Computed values

| Crystal | Symmetry | Case | Functional | Remark | Result | measured |
|---|---|---|---|---|---|---|
| C6H11NSe5 | P1 | - | rVV10 | - | bulk modulus 15 GPa | - |
| Ca2PbCl6 | P-31m | -1.5% biaxial strain in the (0001) plane | rev-vdW-DF2 | - | theoretical band gap 4.01 eV | - |
| C16H6Cl2N4 | P2_1/c | at 1 GPa | HSE06+D3(BJ) | doubtful: the cell may not be fully relaxed | theoretical band gap 2.11 eV | - |
| BaCuBiS3 | P2_1/m | +1.5% uniaxial strain along [010] | DFT-r2SCAN | - | volume 25.5 Å³ per atom | - |
| Ti2Ru2Co2ZnAl | P-4m2 | - | DFT-r2SCAN | - | density of states within about 0.2 eV of the Fermi level 0.658 states/eV per atom; shear modulus (Hill average) 96.37 GPa; Young's modulus (Hill average) 250.8 GPa; elastic constant C11 340.1 GPa; elastic constant C12 139.6 GPa; elastic constant C13 150.1 GPa | - |
| ordered In0.75Ga0.25Te0.25S0.75 | Pm | +0.5% biaxial strain in the (001) plane | DFT-r2SCAN | - | longest distance from Ga to its first shell of neighbours 2.702 Å; strain normal to the (001) plane -0.172 % | - |
| chalcopyrite CdGeAs2 | - | at 1 GPa | GW (G₀W₀@HSE06) | - | theoretical band gap 0.73 eV | CdGeAs2 (I-42d) at ambient pressure: band gap = 0.57 eV |
| C3H6S | P2_1/c | - | rVV10 | doubtful | lattice constant b 4.160 Å | - |
| Hf2Pt2Co2ZnGa | P-4m2 | +2.25% uniaxial strain along [110], other dimensions held | PBEsol+DMFT | - | largest lasting moment of a d shell in the paramagnet 0.945 μB; largest instantaneous moment of a d shell 1.578 μB; mass enhancement of the quasiparticles 2.932 | - |
| anatase TiO2 | - | +3.38% shear strain between [001] and [100] | BLYP | - | theoretical smallest direct gap 2.361 eV | unstrained TiO2 (anatase, I41/amd): smallest direct gap = 3.5 eV |
| ordered Mg0.5Zn0.5ZrPt2 | R-3m | R-3m order with 50% unlike pairs | HSEsol | doubtful: it includes the strain energy of another functional's geometry | energy relative to the R-3m order with 100% unlike pairs 33.86 meV/atom | - |
| CoPdNi | Imm2 | - | DFT-r2SCAN | - | volume 12.3 Å³ per atom | - |